Computed values

Compound & Space group & Case & Method & Calculated E_gap [eV] & experimental value \\
\hline
CdSe2Zn & Pmn21 & - & DFT-HSE06 & 1.82 & CdSe2Zn (alloy, F-43m): band gap = 2.1 eV (experimental value quoted from Adachi's 2009 compilation) \\
Pb2Se3Zn & Cc & - & DFT-HSE06 & 1.35 & - \\
N4NbTiW2 & Amm2 & - & PBEsol+DMFT & 0.00 & - \\
zinc-blende CdTe & - & - & DFT-PBEsol & 0.65 & band gap = 1.51 eV (single crystal, 300 K, optical absorption) \\
CoS4Sb & C2/m & - & LMBJ & 0.66 & - \\
Ba2InO3F & P4/nmm & - & DD-PBE0 & 4.66 & band gap = 4.28 eV (powder, diffuse reflectance) \\
Pd3Zn & Pm-3m & - & DFT-PBEsol & 0.00 & - \\
AlCuSnTe4 & I-4 & - & vdW-DF-cx & 0.33 & - \\
Ca4GeS5 & I4 & - & DFT-r2SCAN & 2.46 & - \\
SbSc2Se & R3m & at the lattice parameters of Sc2SbTe & DFT-HSE06 & 0.00 & - \\
Cd4S3Se & I4/mmm & ε_[100] = +1%, uniaxial & DFT-HSE06 & 0.84 & - \\
AuNbTi & P4/nmm & under 8 GPa & DFT-HSE06 & 0.00 & - \\
PbCdS2 & R-3m & - & DFT-PBEsol & 0.73 & - \\
CoCuNi & Imm2 & - & PBEsol+DMFT & 0.00 & - \\
I4KNaTl2 & P2/m & ε_[100] = +1.5%, uniaxial & revM11 & 7.67 & - \\
HgLi2Se4Si & I-4 & - & DFT-HSE06 & 2.93 & - \\